DFT results

According to GGA-PBEsol, L12 ScAl3 in Pm-3m (at 5 GPa) has a cell parameter a of 4.005 angstrom, a mass density of 3.254 g/cm³, a ⟨d_NN⟩ of 2.832 angstrom, a shortest center-to-vertex distance in the Sc coordination polyhedron of 2.832 angstrom, a longest Sc bond length in the first coordination shell of 2.832 angstrom and a dilatation ΔV/V of -4.822 %. When ScAl3 (Cu3Au type, Pm-3m) at ambient pressure is measured, a = 4.1 Å. When ScAl3 (Pm-3m) at ambient pressure is measured, the density is 3.032 g/cm³ (X-ray density).
According to GGA-PBEsol, Sr2ZnN2 in I4/mmm, tetragonal (P = 20 GPa) has a cell parameter a of 3.582 angstrom, a lattice constant c of 12.04 angstrom, a mass density of 5.775 g/cm³, a ⟨d_NN⟩ of 2.020 angstrom, a shortest center-to-vertex distance in the Sr coordination polyhedron of 2.396 angstrom and a longest Sr bond length in the first coordination shell of 2.534 angstrom. Measurements on Sr2ZnN2 (I4/mmm) at ambient pressure find a = 3.857, c = 12.935 Å (diffraction).
According to GGA-PBEsol, rutile germania in P42/mnm, tetragonal (under biaxial strain of -1.2% in the (001) plane) has a cell parameter a of 4.377 angstrom, a lattice constant c of 2.909 angstrom, a mass density of 6.235 g/cm³, a ⟨d_NN⟩ of 1.888 angstrom, a shortest center-to-vertex distance in the Ge coordination polyhedron of 1.888 angstrom and a longest Ge bond length in the first coordination shell of 1.892 angstrom. In the lab, unstrained GeO2 (P42/mnm) shows a = 4.407, c = 2.862 Å (diffraction). In the lab, unstrained GeO2 (tetragonal, P42/mnm) shows a density of 6.239 g/cm³ (298 K).
According to GGA-PBEsol, α-calcium fluoride has a cell parameter a of 5.426 angstrom, a mass density of 3.245 g/cm³ and a ⟨d_NN⟩ of 2.350 angstrom. In the lab, CaF2 (Fm-3m) shows a = 5.46 Å (cubic) and a density of 3.179 g/cm³ (298 K, given as specific gravity).
According to r2SCAN meta-GGA, β-cristobalite silicon dioxide in I-42d, tetragonal (under biaxial strain of -1.5% in the (001) plane) has a cell parameter a of 4.890 angstrom, a lattice constant c of 7.363 angstrom, a mass density of 2.267 g/cm³, a ⟨d_NN⟩ of 1.613 angstrom, a shortest center-to-vertex distance in the Si coordination polyhedron of 1.613 angstrom and a longest Si bond length in the first coordination shell of 1.613 angstrom. In experiments on unstrained SiO2 (phase not stated), the density is 2.65 g/cm³ (crystalline). In experiments on unstrained SiO2 (β-cristobalite, I-42d), a = 5.07, c = 7.17 Å.
At the GGA-PBEsol level, SrAlSi in P-6m2, hexagonal shows a cell parameter a of 4.240 angstrom, a lattice constant c of 4.645 angstrom, a mass density of 3.276 g/cm³ and a ⟨d_NN⟩ of 2.757 angstrom.
At the GGA-PBEsol level, CdZnS2 in P-4m2, tetragonal (under biaxial strain of -1.2% in the (001) plane) shows a cell parameter a of 3.881 angstrom, a lattice constant c of 5.741 angstrom, a mass density of 4.646 g/cm³, a ⟨d_NN⟩ of 2.373 angstrom, a shortest center-to-vertex distance in the Cd coordination polyhedron of 2.504 angstrom and a longest Cd bond length in the first coordination shell of 2.504 angstrom.
At the GGA-PBEsol level, B2 ruthenium aluminide (under biaxial strain of -0.75% in the (111) plane) shows a cell parameter a of 2.966 angstrom, a mass density of 8.152 g/cm³, a ⟨d_NN⟩ of 2.561 angstrom, a shortest center-to-vertex distance in the Al coordination polyhedron of 2.561 angstrom, a longest Al bond length in the first coordination shell of 2.590 angstrom and a strain perpendicular to the (111) plane of 0.500 %. Experimentally, unstrained RuAl (Pm-3m) has a = 2.992 Å (diffraction). Experimentally, unstrained RuAl (B2, Pm-3m) has a density of 7.95 g/cm³.